Simulation summary

compound  symmetry  case  method  result  measured
lead tin titanium oxide Pb$_2$SnTiO$_6$  Pm  -  PBEsol+U  directional harmonic mean hole mass ⟨1/m$_h$*⟩⁻¹ 0.717 m₀  -
tin tantalum molybdenum selenide SnTaMoSe$_6$  P3m1  -  rev-vdW-DF2  mass density 7.070 g cm⁻³; average nearest-neighbour interatomic distance 2.629 Å; a-axis lattice constant 3.575 Å; unit-cell parameter c 18.45 Å; mean distance between the tantalum site and the 6 closest atoms 2.624 Å  -
scheelite-type NaO$_4$Re  -  (001) plane strained biaxially by +3.6%  DFT-PBEsol  out-of-plane strain ε$_⊥$ for the (001) orientation -2.824 %  -
As$_5$C$_2$Nb$_6$W  P3m1  -  DFT-PBE  DOS within ~0.4 eV of E$_F$ 0.386 states/eV per atom  -
Co$_3$GeMoSi$_3$  R3  -  PET-OMat-S (machine-learned potential)  formation enthalpy -0.34 eV/atom  -
ordered Sn$_{0.0625}$Ge$_{0.1875}$Si$_{0.75}$  Cm  -  PET-MAD-S 1.6 (machine-learned potential)  cell volume per atom 21.4 Å3/atom  -
strontium hafnium titanium oxide Sr$_2$HfTiO$_6$  Amm2  (001) plane strained biaxially by -2%  DFT (LDA)  directional harmonic mean hole mass ⟨1/m$_h$*⟩⁻¹ 1.429 m₀  -
La2AuAgAl6  P4mm  -1% uniaxial strain along [010]  DFT-PBEsol  average lateral strain 0.263 %  -
cobalt nickel silicide Co$_2$NiSi$_6$  Immm  -  DFT-PBEsol  a-axis lattice constant 3.760 Å; unit-cell parameter b 5.334 Å; unit-cell parameter c 11.29 Å; mass density 5.061 g cm⁻³; average nearest-neighbour interatomic distance 2.297 Å  -
cadmium indium aluminum oxide Cd$_2$InAl$_3$O$_8$  Cm  (001) plane strained biaxially by +3%  MACE-MPA-0 (machine-learned potential)  cell volume per atom 12.1 Å3/atom  -
CdHfMoO6  P312  -  LDA+U  directional harmonic mean hole mass ⟨1/m$_h$*⟩⁻¹ 1.024 m₀  -
SC16 AsGa  Pa-3  at 4 GPa  GFN1-xTB (tight binding)  cell volume per atom 20.7 Å3/atom  AsGa (F-43m) at ambient pressure: volume 22.59 Å³/atom (diffraction)